Simulation summary

r2SCAN run on Rb₂Au₂Ga [Cmcm, no. 63] finished: magnetic moment per atom = 0.00 Bohr magnetons per atom
r2SCAN+rVV10 run on ZrAsTe [P4/nmm, no. 129] finished: magnetic moment per atom = 0.00 Bohr magnetons per atom
r2SCAN+rVV10 run on Cs₂Ag₂ZrTe₄ [C222, no. 21] finished: mass per unit volume = 5.52 g/cm3, decomposition energy (negative if stable) = -42 meV atom⁻¹, E_coh per atom = 3.59 eV atom⁻¹
r2SCAN run on Ba₃MgRe₂O₉ [P3̄m1, no. 164] finished: cell volume per atom = 13.2 Å³ per atom
r2SCAN run on HfZrN₂ [P4/mmm, no. 123] finished: ΔE_f = -1.91 eV atom⁻¹
r2SCAN+rVV10 run on Ba3AlP3 [Cmce] finished: cell volume per atom = 30.2 Å³ per atom; vs experiment: volume = 30.23 Å³/atom (200 K, diffraction)
r2SCAN run on Tm₆InSn [Fm3̄m, no. 225] finished: cell volume per atom = 26.9 Å³ per atom
r2SCAN+rVV10 run on SiP [C2/m, no. 12] finished: cell volume per atom = 20.7 Å³ per atom; vs experiment: SiP (Cmc21): volume = 20.64 Å³/atom (293 K, diffraction)
r2SCAN run on Ba₂Mn₂As₃F [Imm2, no. 44] finished: largest local moment = 3.99 Bohr magnetons, spontaneous magnetization = 0.00 T, absolute value of the spin polarization at E_F = 0.0 %, energetic preference for ferromagnetism over the lowest-lying alternative ordering = -433 meV per magnetic atom
r2SCAN+rVV10 run on Rb₂AgAsS₄ [P1̄, no. 2] finished: ΔE_f = -0.77 eV atom⁻¹
r2SCAN+rVV10 run on Tl₃VO₄ [Imm2, no. 44] finished: G-modulus = 14 GPa, Young's modulus = 36 GPa
r2SCAN run on Mn2Co4SnSb [P4/mmm] finished: largest local moment = 3.49 Bohr magnetons, spontaneous magnetization = 1.22 T, absolute value of the spin polarization at E_F = 81 %, energetic preference for ferromagnetism over the lowest-lying alternative ordering = 108 meV per magnetic atom; vs experiment: Co2MnSn0.5Sb0.5 (alloy, Fm-3m): saturation moment per atom = 1.315 μB (5 K, SQUID)